Compound; Space group; System; Method; Remark; Result; lab value
Sc3Cu4Si4; C2/m; point defect Vac_Cu×, 33 atoms per supercell; DFT (LDA); -; D(E) averaged from about 0.4 eV below to about 0.4 eV above EF 0.324 states/eV per atom; -
NbSn4S6Se4; P3m1; point defect Cl_S (site 2 of 6), site fraction 1/24; rVV10; -; D(E) averaged from about 0.4 eV below to about 0.4 eV above EF 0.302 states/eV per atom; -
Ca2Ni3As4; P4mm; Ge substituting for As (5-fold site), 1 in 16; DFT-r2SCAN; -; D(E) averaged from about 0.4 eV below to about 0.4 eV above EF 0.506 states/eV per atom; -
Ca2Ir2InSn3; Cm; point defect Sn_Ca× (next to 2 In, 3 Ir and 8 Sn), 32 atoms per supercell; DFT-HSE06; -; D(E) averaged from about 0.4 eV below to about 0.4 eV above EF 0.301 states/eV per atom; -
Ti4ZnN3; P63/mmc; point defect Al_Zn, 25% Al-doped; DFT-HSE06; -; D(E) averaged from about 0.4 eV below to about 0.4 eV above EF 0.312 states/eV per atom; -
η-manganese(II) nitride; I4/mmm; -; DFT (LDA); not the ground state; "D(E) averaged from about 0.4 eV below to about 0.4 eV above EF 0.988 states/eV per atom; spin polarization ratio near the Fermi energy -9.20 %; largest on-site spin moment 2.632 Bohr magnetons"; ordered moment 3.4 μB (for Mn, 11 K, neutron powder diffraction)
La3TiSb5; P63/mcm; -; r²SCAN+SOC; -; D(E) averaged from about 0.4 eV below to about 0.4 eV above EF 0.315 states/eV per atom; -
Sr2Pd2Ag; P4/mbm; In substituting for Pd, 1 in 12; r²SCAN+rVV10; -; D(E) averaged from about 0.4 eV below to about 0.4 eV above EF 0.421 states/eV per atom; -
YNiAu; P21/c; point defect Ag_Au, site fraction 1/8; DFT-HSE06; -; D(E) averaged from about 0.4 eV below to about 0.4 eV above EF 0.478 states/eV per atom; -
TaW3GeSi7; P4mm; point defect Nb_W (next to 10 Si), 16.7% Nb-doped; DFT-PBEsol; -; D(E) averaged from about 0.4 eV below to about 0.4 eV above EF 0.236 states/eV per atom; -
Pd13Tl9; P-3m1; neutral Pd vacancy (site 4 of 4), 44-atom cell; DFT-HSE06; -; D(E) averaged from about 0.4 eV below to about 0.4 eV above EF 0.289 states/eV per atom; -
Hf2Ge; I4/mcm; point defect Pd_Hf, site fraction 1/16; DFT-PBEsol; -; D(E) averaged from about 0.4 eV below to about 0.4 eV above EF 0.558 states/eV per atom; -
LaYOs4; F-43m; point defect Lu_Y, site fraction 1/4; BLYP; -; D(E) averaged from about 0.4 eV below to about 0.4 eV above EF 1.117 states/eV per atom; -
LaYPS; R3m; point defect Y_i×, 52 atoms per supercell; DFT-HSE06; -; D(E) averaged from about 0.4 eV below to about 0.4 eV above EF 0.321 states/eV per atom; -
Al4Zr2C5; C2/m; -; WC; -; D(E) averaged from about 0.4 eV below to about 0.4 eV above EF 0.169 states/eV per atom; -
SnGe8C; Cm; neutral Ge vacancy (site 5 of 8), 30-atom cell; DFT-HSE06; doubtful: the cells may differ in a second way, such as a distortion that only some of them made, so their differences needn't come from the stated change; D(E) averaged from about 0.4 eV below to about 0.4 eV above EF 0.177 states/eV per atom; -